Computed values

Measurements on unstrained MoAl5 (P6322) find a volume of 15.43 Å³/atom (diffraction). According to EAM (force field), MoAl5 (#182) (ε_[0001] = +2%, uniaxial) has a volume of 17 Å³/atom.
Measurements on unstrained LiGaO2 (Pna21) find a volume of 10.75 Å³/atom (diffraction). At the SevenNet-l3i5+D3(BJ) (machine-learned potential) level, lithium gallate (LiGaO2) (#123) (ε_[001] = +0.8%, uniaxial) shows a volume of 8 Å³/atom.
At the revPBE level, ScSnSe2I (I-4m2) (+2% uniaxial strain along [001]) shows a volume of 36 Å³/atom.
In experiments on MgGeO3 (R-3) at ambient pressure, the volume is 9.67 Å³/atom (diffraction). According to PBEsol, ilmenite-type magnesium metagermanate (at p = 1.5 GPa) has a volume of 10 Å³/atom.